DFT results

Cs₃LiPb₄ in Cmcm | DFT-PBE | volume: 44 Å^3/atom
NaTlS in R-3m | r2SCAN+rVV10 | volume: 27 Å^3/atom
Ta₃CoB₂ in Amm2 | DFT-r2SCAN | volume: 12 Å^3/atom
OsO₂F in C2/c | r2SCAN+rVV10 | volume: 13 Å^3/atom
GeSe·2H₂O in Cmc2₁ | r2SCAN+D4 | volume: 12 Å^3/atom
AgAs2O6 in C2/m | DFT-r2SCAN | volume: 11 Å^3/atom
RbRu₂O₅F in I4₁md | DFT-r2SCAN | volume: 15 Å^3/atom
Y₄Ag₄O₉ in R3m | DFT-r2SCAN | volume: 15 Å^3/atom
HfZrI₄ in Pm | DFT-HSE06 | volume: 36 Å^3/atom
LiNbS2 in P63/mmc | HSE06+D3 | volume: 15 Å^3/atom [measured: volume = 15.49 Å³/atom (diffraction)]
La₂Mn₂O₅ in Cmcm | r2SCAN+U | volume: 14 Å^3/atom
LaCuAl₃ in I4mm | DFT-PBE | volume: 20 Å^3/atom
La₃Pt₄Si₄ in Immm | DFT-r2SCAN | volume: 20 Å^3/atom
VSbO4 in Cmmm | DFT-r2SCAN | volume: 11 Å^3/atom
WTeSe in Cm | r2SCAN+rVV10 | volume: 23 Å^3/atom
boron oxide (B₂O₃) in P6₁ | r2SCAN0 | volume: 7 Å^3/atom [measured: B2O3 (P3121): volume = 9.05 Å³/atom (diffraction)]
CoFeF6 in P21/c | r2SCAN+U | volume: 12 Å^3/atom
calcium cyanamide (CaCN₂) in R3̄m | DFT-HSE06 | volume: 15 Å^3/atom [measured: volume = 14.54 Å³/atom (diffraction)]
TlAuCl2 in Pa-3 | DFT-r2SCAN | volume: 31 Å^3/atom
MnPt₃O₆ in Cmmm | r2SCAN+U | volume: 11 Å^3/atom
Al5Hf3O9N3 in I213 | DFT-HSE06 | volume: 10 Å^3/atom
CsBe₂H₅ in C2 | DFT-r2SCAN | volume: 13 Å^3/atom
cubic perovskite rubidium tin iodide | HSEsol | volume: 46 Å^3/atom [measured: RbSnI3 (Pnma): volume = 41.84 Å³/atom (diffraction)]
LaThPS₃ in P2₁/m | DFT-r2SCAN | volume: 22 Å^3/atom
lead fluoride sulfate (Pb₂(SO₄)F₂) in C2/c | DFT-PBE | volume: 15 Å^3/atom [measured: volume = 14.53 Å³/atom (diffraction)]
calcium arsenide (Ca₃As₂) in P4̄m2 | r2SCAN+rVV10 | volume: 28 Å^3/atom
barium tetrafluorobromate (BaBr₂F₈) in I422 | DFT-PBEsol | volume: 19 Å^3/atom
K₂RhAs₂ in Cmcm | DFT-PBEsol | volume: 26 Å^3/atom
KScP₂O₆ in P6₃/mmc | DFT-r2SCAN | volume: 14 Å^3/atom
MgCd₂O(OH)₄ in P3̄m1 | r2SCAN+D3 | volume: 10 Å^3/atom
Hg₄SeF₆ in Fd3̄m | DFT-r2SCAN | volume: 18 Å^3/atom
NbKrBr₅ in P1̄, without spin polarization | r2SCAN+rVV10 | volume: 32 Å^3/atom